Calculated properties

## WBaO₄ (I4₁/amd)
r²SCAN results
volume: 19.3 Å^3/atom

## ordered Sb₂Se₀.₅S₀.₅Te₂ (Pm)
PET-MAD-S 1.6 (machine-learned potential) results
volume: 32.3 Å^3/atom

## NaTmO2 (I41/amd)
GGA-PBE results
volume: 13.5 Å^3/atom

## AlCu (Pmmn)
EAM (force field) results
volume: 13.1 Å^3/atom
experimental value: AlCu (C2/m): volume 14.03 Å³/atom (diffraction)

## Ti₂AgNaRb₂O₆ (C2)
MACE-MPA-0 (machine-learned potential) results
volume: 15.9 Å^3/atom

## A15 Mo₃Si
GGA-PBE results
volume: 14.8 Å^3/atom
experimental value: volume 14.61 Å³/atom (diffraction)

## ordered In₀.₅Ga₀.₂₅Al₀.₂₅Sb₀.₃₇₅As₀.₆₂₅ (Pm)
DFT-LDA results
volume: 27.1 Å^3/atom

## HfSSe (C2/m)
PBE+D3(BJ) results
volume: 22.9 Å^3/atom

## PdTe₂ (Pa3̄)
MACE-MPA-0 (machine-learned potential) results
volume: 25.1 Å^3/atom
experimental value: PdTe2 (P-3m1): volume 23.90 Å³/atom (113 K, diffraction)

## NbBi₂Y₄SbO₁₄ (C2/m)
PW91 results
volume: 14.3 Å^3/atom

## ordered Cd₀.₅Hg₀.₅S₀.₅Se₀.₅ (R3m)
PET-OMat-S (machine-learned potential) results
volume: 28.4 Å^3/atom

## sinoite (Si₂N₂O)
PET-OMAD-S+D3(BJ) (machine-learned potential) results
volume: 11.8 Å^3/atom
experimental value: volume 11.70 Å³/atom (diffraction)